Computed values

ordered Ga0.25Al0.75N [C2/m], biaxial ε_∥ = +2%, (001) plane by GLLB-SC → calculated band gap 4.02 eV [observed: Ga0.25Al0.75N (alloy, wurtzite, P63mc): band gap = 5.25 eV (film, 300 K, deep-UV photoluminescence)]
NaLiNi2F7 [C2/m] by PBE+U → average volume per atom 12.3 Å3/atom
InCu7O4 [P2/m] by HSEsol → calculated band gap 0.67 eV
ordered Ti0.5Zr0.5S2 [P3m1], +1.5% strain along [11-20], no Poisson relaxation by HSE → calculated direct band gap 1.116 eV
Na2Be2O3 [P21/c], shear strain of +1.12% between the [001] and [010] directions by r²SCAN (remark: without LO-TO splitting) → highest optical phonon frequency at Γ 841 cm⁻¹
ordered Ba0.5Ca0.5FBr [R3m] by PBE+D3 → formation energy from the elements -3.29 eV atom⁻¹
CuAlAsI, ultrathin sheet, biaxial strain ε_∥ = +4.8% by GGA-PBEsol (remark: doubtful) → vacuum work function 4.51 eV
germanium by GGA-PBE (remark: without LO-TO splitting) → highest optical phonon frequency at Γ 271 cm⁻¹ [observed: highest zone-centre phonon = 301 cm⁻¹ (diamond type, Raman scattering)]
InAlO3 [R3c], biaxial ε_∥ = +4.5%, (11-20) plane by PBE+D3 → strain energy 36.26 meV per atom, mean in-plane stress (negative in compression) 11.67 GPa
Ti2N2O [Cmc21], under biaxial strain of -3% in the (100) plane, other dimensions fixed by r²SCAN → mean nearest-neighbor separation 1.844 Å, min. N–1NN distance 1.889 Å, distance from N to its farthest first-shell neighbor 1.907 Å
NiCu4Al5 [C2/m] by GGA-PBE → formation energy from the elements -0.30 eV atom⁻¹
ordered Na0.5Li0.5AlO2 [C2/m] by GGA-PBEsol → Hill shear modulus 100.5 GPa, aggregate Young's modulus Y (VRH) 244.2 GPa, Voigt-Reuss-Hill Poisson ratio ν_VRH 0.215, v_L (polycrystal) 8.937 km/s, polycrystalline shear wave velocity 5.383 km/s